Computed values

When SnGa2CdO6 [P-3m1, no. 164] is calculated with M06-HF, the calculated smallest direct gap is 7.997 eV.
We ran hybrid DFT (HSE06) on NiCo2Ru2 [P2/m, no. 10] (-3% biaxial strain parallel to (001), zero out-of-plane strain) and found that its calculated band gap is 0.00 eV.
We ran SevenNet-l3i5+D3(BJ) (machine-learned potential) on Mg2Cd3S5 [Imm2] (+1% biaxial strain in the (100) plane) and found that its energy relative to the unstrained cell is 1.163 meV/atom and its mean in-plane stress, positive in tension is 0.784 GPa.
We ran DFT (LDA) on half-Heusler CoTiAs (remark: without LO-TO splitting) and found that its highest zone-center phonon is 301 cm⁻¹.
When Pd3B [P6322] is calculated with DFT (r2SCAN), the formation energy is -0.26 eV per atom.
When Al3Ga2In2P7 [R3m, no. 160] is calculated with DFT-PBEsol (remark: doubtful), the static dielectric constant is 12.1.
When CaPbHf2O6 [Imm2] (+3% biaxial strain in the (100) plane) is calculated with HSE06+BSE, the refractive index at 589 nm with excitons is 2.414.
When PdCoSc2 [P4/mmm, no. 123] is calculated with HISS, the calculated band gap is 0.00 eV.
We ran PET-OMat-S (machine-learned potential) on indium orthotantalate [Cmmm, no. 65] (+2% strain applied along the [100] axis) and found that its volume is 13.0 Å³ per atom. As measured, unstrained InTaO4 (P2/c) has a volume of 11.98 Å³/atom (diffraction).
We ran DFT (LDA) on Sn2ZrS5Se [P3m1, no. 156] (remark: without LO-TO splitting) and found that its highest zone-center phonon is 351 cm⁻¹.
We ran DFT (r2SCAN) on iron palladium [I41/amd, no. 141] (under biaxial strain of +1% in the (001) plane) (remark: without LO-TO splitting) and found that its highest zone-center phonon is 218 cm⁻¹.
When InTi2C MAX phase (+3.6% biaxial strain parallel to (10-10), zero out-of-plane strain) is calculated with DFT (r2SCAN), the mean distance to the nearest neighbour is 2.376 Å, the shortest distance from In to its first shell of neighbours is 3.132 Å and the longest distance from In to its first shell of neighbours is 3.244 Å.
When Ti2GeSi [Amm2, no. 38] is calculated with DFT-PBEsol, the volume is 16.9 Å³ per atom.
We ran mBEEF on ZrSc2MgN4 [I-42m, no. 121] and found that its calculated band gap is 2.92 eV.
When LaCuAl3 [I4mm] (on the lattice of LaAuAl3) is calculated with DFT (r2SCAN), the phonon-limited resistivity at 300 K is 17.4 μΩ cm.
When Ga4Co6VMn [C2/m, no. 12] is calculated with DFT-PBEsol, the density of states within about 0.4 eV of the Fermi level is 0.643 states/eV per atom, the spin polarisation near the Fermi level is 30.58 %, the shear modulus (Hill average) is 83.88 GPa, the Young's modulus (Hill average) is 221.8 GPa, the highest zone-centre vibration of the computed cell is 300.8 cm⁻¹ and the largest spin moment on one atom is 2.893 μB.
We ran DFT (r2SCAN) on Cd2Au4YLa5 [I4mm, no. 107] (using the La5YAu4Zn2 cell parameters) and found that its density of states within about 0.4 eV of the Fermi level is 0.830 states/eV per atom.
When NiPtF6 [R-3] is calculated with DFT (r2SCAN) (remark: without LO-TO splitting), the highest zone-center phonon is 587 cm⁻¹.
When Ga2PtRhTi2 [P-6m2, no. 187] is calculated with SevenNet-l3i5 (machine-learned potential) (remark: without LO-TO splitting), the highest zone-center phonon is 235 cm⁻¹.
When SiNH6F [R3m] is calculated with PET-OMAD-S+D3(BJ) (machine-learned potential), the lowest optical phonon at the zone centre (negative if imaginary) is -274.6 cm⁻¹.
When AlIn4P5 [R3m, no. 160] is calculated with DFT-PBEsol (remark: doubtful), the mean electronic relative permittivity is 10.54 and the long-wavelength refractive index (mean over directions) is 3.247.
We ran DFT-PBEsol on AlW4C2As [P-6m2, no. 187] and found that its lowest optical phonon at the zone centre (negative if imaginary) is 27.77 cm⁻¹.
When CH4 [C2/c] (at 2 GPa) is calculated with HSE06+D3, the lowest optical phonon at the zone centre (negative if imaginary) is 97.03 cm⁻¹.
When In4N2PSb [P3m1, no. 156] is calculated with DFT-PBEsol, the volume is 21.7 Å³ per atom.